Simulation summary

1. BaMg2Au2 [I4/mmm]: vdW-DF-C09 atomic volume 24.8 Å3/atom
2. Cs2H2SSe [P-1], P-1 order with 0% unlike pairs: DFT-PBEsol (remark: doubtful: a label or description may not fit the structure that was computed) atomic volume 31.0 Å3/atom
3. SrCrO2 [P4/mmm], +2% biaxial strain in the (100) plane: DFT-r2SCAN atomic volume 14.1 Å3/atom
4. Hf3SiO8 [I-42m]: DFT-HSE06 atomic volume 10.5 Å3/atom
5. InGaMgO4 [R3m]: SCAN+rVV10 atomic volume 11.5 Å3/atom
6. cadmium hexafluorozirconate [P-31c]: DFT-PBEsol atomic volume 16.5 Å3/atom
7. MgZn3Te4 [P-4m2]: DFT (LDA) atomic volume 28.0 Å3/atom
8. C4H6N6S3 [C2/c]: rVV10 atomic volume 11.7 Å3/atom
9. Zr2V2B3 [C2/m], biaxial ε∥ = +2%, (010) plane: DFT-PBEsol atomic volume 13.7 Å3/atom
10. YZnSb [P63/mmc]: PET-OMAD-S (machine-learned potential) atomic volume 22.4 Å3/atom
11. As2SSe2 [R-3m], at 2 GPa: PBEsol+D3(BJ) atomic volume 20.4 Å3/atom
12. TlUF6 [R-3]: SevenNet-l3i5 (machine-learned potential) atomic volume 19.4 Å3/atom
13. CBr4N2S3 [Pna21], at 3 GPa: HSE06+D3(BJ) atomic volume 20.1 Å3/atom
14. SrNiAgSi [R3m]: SevenNet-l3i5 (machine-learned potential) atomic volume 20.9 Å3/atom
15. chalcopyrite AgGaS2 [I-42d], +2% uniaxial strain along [100]: DFT-r2SCAN atomic volume 21.6 Å3/atom; vs measured: unstrained AgGaS2 (I-42d): volume = 21.30 Å³/atom (diffraction)
16. SrCaAu2Ga2 [P-3m1], -3% [0001] uniaxial strain: OFR2 atomic volume 22.2 Å3/atom
17. InGa6N7 [R3m]: DFT-PBEsol atomic volume 11.9 Å3/atom
18. La3Cu2Sn4 [C2/m], +1% biaxial strain in the (100) plane: DFT-r2SCAN atomic volume 27.1 Å3/atom
19. Ag3Cd2SbO6 [C2/m]: MACE-MPA-0 (machine-learned potential) atomic volume 15.9 Å3/atom
20. K2Cd2STeSe [Cm]: DFT-PBEsol atomic volume 30.8 Å3/atom
21. CdZrSi2O7 [C2], -3% [100] uniaxial strain: DFT-r2SCAN atomic volume 12.2 Å3/atom
22. AuCl3 [P21/c], at 2 GPa: r2SCAN+D3(BJ) atomic volume 23.3 Å3/atom; vs measured: AuCl3 (P21/c) at ambient pressure: volume = 26.81 Å³/atom (diffraction)
23. A15 Nb3Si [Pm-3n], biaxial ε∥ = -2.25%, (001) plane: r2SCAN+rVV10 atomic volume 16.1 Å3/atom; vs measured: unstrained Nb3Si (Pm-3m): volume = 18.79 Å³/atom (diffraction)
24. HgZnSSe [R3m]: DFT (LDA) atomic volume 23.2 Å3/atom
25. Ti3SbO2 [P-3m1], at 6 GPa: DFT-r2SCAN atomic volume 12.4 Å3/atom
26. Mg2TiSiN4 [Pmn21], biaxial ε∥ = +1%, (001) plane: DFT-r2SCAN atomic volume 11.6 Å3/atom
27. Rh5Ge [C2/m], +3% biaxial strain in the (001) plane: MACE-MPA-0 (machine-learned potential) atomic volume 14.6 Å3/atom
28. TiMoCo6 [P-6m2], biaxial ε∥ = -2%, (0001) plane: DFT-PBEsol atomic volume 10.8 Å3/atom
29. stannite CZGSe [I-42m], at 1 GPa: DFT-PBEsol atomic volume 21.2 Å3/atom; vs measured: Cu2ZnGeSe4 (I-42m) at ambient pressure: volume = 21.73 Å³/atom (diffraction)
30. hexachlorobenzene (C6Cl6): r2SCAN+D3(BJ) atomic volume 18.3 Å3/atom
31. Hf6ZrTiAs2 [P4/mmm]: r2SCAN+D3(BJ) atomic volume 23.7 Å3/atom
32. AgInSb [R3m]: PET-OMAD-S (machine-learned potential) atomic volume 23.0 Å3/atom